With rSCAN, we obtain for rhombohedral BaTiO<sub>3</sub> a computed lowest direct band-gap energy E<sub>dir</sub> of 3.526 eV. Experiment gives BaTiO3 (P4mm) a smallest direct gap of 3.05 eV (298 K, optical absorption).

With PBE, we obtain for HfZr<sub>4</sub>O<sub>10</sub> [R-3m, no. 166] a lattice parameter along the a axis of 3.613 Å, a unit cell dimension c of 44.26 Å, a mass per unit volume of 7.004 g/cc and a ⟨d<sub>NN</sub>⟩ of 2.209 Å.

Calculations on a freestanding sheet of In<sub>6</sub>Se<sub>5</sub>S (-1% uniaxial strain along the shortest lattice vector) with PBE+D3(BJ) (remark: doubtful) yield a hole eff. mass (directional harmonic avg.) of 3.973 m_0.

With PBE, we obtain for SiC [P6<sub>3</sub>/mmc, no. 194] (under uniaxial strain of +2% in the [11-20] direction, other dimensions fixed) a computed E<sub>gap</sub> of 0.0 eV. When unstrained SiC (hexagonal, P63mc) is measured, the band gap is 3.26 eV.

With PET-OMAD-S (machine-learned potential), we obtain for AlN a softest optical mode frequency at q = 0 (negative if unstable) of 224.3 cm-1.

Calculations on Ge<sub>2</sub>Bi<sub>2</sub>STe<sub>4</sub> [Cm, no. 8] with r2SCAN yield a m<sub>e</sub>* of 0.16 m_0.

With r2SCAN+rVV10, we obtain for Y<sub>2</sub>GeSiO<sub>7</sub> [Cm, no. 8] a m<sub>e</sub>* of 0.48 m_0.

Calculations on BeZnSeTe [P3m1, no. 156] (-1.5% biaxial strain parallel to (0001)) with PET-OMat-S (machine-learned potential) yield a volume of 23 Å3/atom.

Calculations on HfVAlC [P-6m2, no. 187] (ordered P3m1 structure with 0% unlike-atom pairs) with optB88-vdW yield an electronic DOS in a window of about ±0.4 eV centered on the Fermi energy of 0.500 states/eV per atom.

With PBEsol, we obtain for SrSc2ZrO6 [P4/mmm] (remark: without LO-TO splitting) a highest optical phonon frequency at Γ of 814 cm-1.

With rVV10, we obtain for CuH<sub>4</sub>VO<sub>4</sub> [P-1, no. 2] a compression modulus of 35 GPa.

With MACE-MPA-0 (machine-learned potential), we obtain for Al2InGa3Sb6 [P31m] (-1.2% biaxial strain in the (0001) plane) an E(ε) − E(0) of 2.956 meV per atom and a direction-averaged in-plane stress σ<sub>ip</sub> (positive for tension) of -1.300 GPa.

With SevenNet-l3i5 (machine-learned potential), we obtain for TiVGeSi<sub>3</sub> [C2, no. 5] ([100] axis strained uniaxially by -3.6%) an E(ε) − E(0) of 10.84 meV per atom and a longitudinal stress in uniaxial tension (+) or compression (−) of -7.124 GPa.

Calculations on MnFe<sub>2</sub>CoNi<sub>8</sub> [Pmm2, no. 25] with PET-OMat-S (machine-learned potential) yield a softest optical mode frequency at q = 0 (negative if unstable) of 111.3 cm-1.

With PBE, we obtain for ZrTi<sub>2</sub>V<sub>2</sub>N<sub>5</sub> [Immm, no. 71] (-0.5% biaxial strain parallel to (001)) a lattice parameter along the a axis of 3.016 Å, a unit-cell edge length b of 4.284 Å, a unit cell dimension c of 15.10 Å, a mass per unit volume of 6.108 g/cc, a ⟨d<sub>NN</sub>⟩ of 2.090 Å and a minimum first-shell distance around Ti of 2.076 Å.

Calculations on WMo<sub>3</sub>Se<sub>8</sub> [Pmm2, no. 25] (+3.6% shear deformation between [100] and [010]) with PET-MAD-S 1.6+D3(BJ) (machine-learned potential) yield an E(ε) − E(0) of 0.948 meV per atom and a shear stress component of 0.369 GPa.

With r2SCAN, we obtain for Ge<sub>3</sub>As<sub>4</sub> [I-43d, no. 220] a formation energy from the elements of 0.2 eV atom⁻¹.

Calculations on SnGe3Si2N8 [Pm] with MACE-MPA-0 (machine-learned potential) (remark: without LO-TO splitting) yield a highest optical phonon frequency at Γ of 882 cm-1.

With r2SCAN, we obtain for IrPt<sub>2</sub>PdSi<sub>4</sub> [Pm, no. 6] (remark: doubtful: it includes the strain energy of another functional's geometry) a formation energy from the elements of -0.7 eV atom⁻¹.

Calculations on Al<sub>2</sub>MnAg [P4/mmm, no. 123] with PET-OMat-S (machine-learned potential) yield a volume of 15 Å3/atom.

With PBEsol, we obtain for Pb<sub>2</sub>HfSnO<sub>6</sub> [P4/mmm, no. 123] (under an applied pressure of 10 GPa) a hole eff. mass (directional harmonic avg.) of 0.461 m_0.

With rev-vdW-DF2, we obtain for WRuP<sub>2</sub>Cl<sub>2</sub> [P-6m2, no. 187] an electronic DOS in a window of about ±0.2 eV centered on the Fermi energy of 0.462 states/eV per atom.

Calculations on Ni [Im-3m] with PET-OMat-S (machine-learned potential) (remark: doubtful: the cell is unstable against strain in DFT) yield a second-order elastic constant C<sub>11</sub> of 155.8 GPa, a second-order elastic constant C<sub>12</sub> of 221.9 GPa and a second-order elastic constant C<sub>44</sub> of 156.6 GPa.

Calculations on CdSnO<sub>3</sub> [C2/m, no. 12] (-2% biaxial strain parallel to (001)) with LAK (remark: doubtful) yield a hole eff. mass (directional harmonic avg.) of 4.510 m_0.

Calculations on Lu<sub>4</sub>PN<sub>3</sub> [Pm-3m, no. 221] with PBE0 yield a computed lowest direct band-gap energy E<sub>dir</sub> of 0.602 eV.

Calculations on GeSi<sub>11</sub> [C2, no. 5] (+2.25% shear deformation between [100] and [010]) with LDA (remark: doubtful: the gap is so narrow that the bands may be inverted) yield a hole eff. mass (directional harmonic avg.) of 0.218 m_0.

Calculations on InScAlN3 [P3m1] with r2SCAN yield a computed E<sub>gap</sub> of 1.7 eV.

With HSE06@PBE, we obtain for MgZn<sub>2</sub>O<sub>3</sub> [P3m1, no. 156] (-3% biaxial strain parallel to (0001)) a computed lowest direct band-gap energy E<sub>dir</sub> of 3.087 eV. As measured, MgZn2O3 (alloy, P63mc) has a band gap of 3.99 eV (film, optical transmission).

Calculations on Mg<sub>2</sub>HfSiO<sub>6</sub> [R3, no. 146] (under uniaxial strain of +2.4% in the [0001] direction, other dimensions fixed) with PET-OMat-S (machine-learned potential) yield an E(ε) − E(0) of 4.630 meV per atom and a longitudinal stress in uniaxial tension (+) or compression (−) of 5.725 GPa.

With CHGNet 0.3.0 (machine-learned potential), we obtain for TaNb<sub>3</sub>Co<sub>8</sub> [R3m, no. 160] (-3% biaxial strain parallel to (0001)) a volume of 12 Å3/atom.

Calculations on antiperovskite Sc<sub>3</sub>AlC [Pm-3m, no. 221] with LDA yield a formation energy from the elements of -0.6 eV atom⁻¹.

Calculations on a freestanding sheet of BiSbSeTe<sub>2</sub> (both in-plane lattice constants changed by +1%) with HSEsol yield an electron affinity of 4.7 eV.